First-principles data

Zn2SiO4 phase III, -0.5% isotropic strain within the (010) plane / PBEsol / static εr 6.9; vs expt.: unstrained Zn2SiO4 (willemite, R-3): static permittivity = 6.6 (ceramic, millimetre-wave frequency)
Al4 As1 Sb3 in P-4m2, No. 115, [100] axis strained uniaxially by -2% / LDA / mean atomic volume 26.8 A^3/atom
Al1 As1 In2 P2 in P3m1, No. 156 / LDA+SOC / average electron effective mass 0.06 m0
SnSe2 in Fd-3m / rVV10 (remark: doubtful) / imaginary part of the refractive index at 589 nm 0.892
Ag2 Au1 In1 Sn2 in P-4m2, No. 115 / SevenNet-l3i5 (machine-learned potential) (remark: doubtful: it relaxed to a cell whose proportions differ from the given one's by over 8%; without LO-TO splitting) / highest-frequency Γ mode without LO–TO splitting 129 cm^-1
Rh1 V1 in Cmmm, No. 65, [001] axis strained uniaxially by +1.6% / SevenNet-l3i5 (machine-learned potential) / mean atomic volume 13.8 A^3/atom; vs expt.: unstrained Rh1 V1 (P4/mmm): volume = 13.58 Å³/atom (diffraction)
Al1 Co4 Ti3 in Im-3m, No. 229 / optB88-vdW / net magnetization 0.24 μ_B/atom
Ag2 At6 Hg1 Li3 in P31m, No. 157 / N12 / mean atomic volume 39.2 A^3/atom